DFT results

Compound  Symmetry  Case  Method  Remark  Result  expt.
tetragonal Na2HgSiS4  I-42m, #121  -  PET-OMat-S (machine-learned potential)  -  incompressibility 37 GPa  -
tetragonal AuNi2Sn  P4/mmm, #123  -  PBEsol  -  incompressibility 173 GPa  -
rhombohedral BaCuInSn  R3m, #160  -  PBEsol  -  density of electronic states g(E) within roughly 0.2 eV on either side of the Fermi level 0.491 states/eV per atom; mean carrier speed at the Fermi energy 4.151 10⁵ m/s; arithmetic mean of the Voigt and Reuss shear moduli 23.27 GPa; Young's modulus (Voigt–Reuss–Hill average) 59.69 GPa; elastic stiffness c11 81.90 GPa; elastic stiffness c12 33.93 GPa  -
beta-divanadium pentoxide  -  -  r²SCAN+rVV10  -  calculated band-gap energy 1.80 eV  V2O5 (Pmmn): band gap = 2.34 eV
Mo3Cu  Pm-3n  -  MACE-MPA-0 (machine-learned potential)  -  incompressibility 290 GPa  -
cubic CdSiF6  Fm-3m, #225  under 16 GPa  PBEsol  -  calculated band-gap energy 6.30 eV  -
tetragonal Mn3Co4Sn  I4/mmm, #139  -  HSE06  -  net magnetic moment μ 2.28 Bohr magnetons per atom  -
trigonal NaGeO6I  P312, #149  -3% equibiaxial strain in (0001)  HSE06  -  mean atomic volume 12.1 Å^3/atom  -
cubic ordered W3Ge0.5Si0.5  Pm-3, #200  -  rMS-RPBEl  -  density of electronic states g(E) within roughly 0.2 eV on either side of the Fermi level 0.440 states/eV per atom  -
orthorhombic Au2CdGeSe2Te2  Fmm2, #42  -  LDA  doubtful: it includes the strain energy of another functional's geometry  enthalpy of formation -0.08 eV atom⁻¹  -
tetragonal Rb2CrF5  P4/mmm, #123  +4.5% equibiaxial strain in (001)  HSE06  -  mean atomic volume 21.0 Å^3/atom  unstrained Rb2CrF5 (Pnma): volume = 16.11 Å³/atom (diffraction)
rhombohedral In7P5As2  R3m, #160  -  PBEsol  -  enthalpy of formation -0.20 eV atom⁻¹  -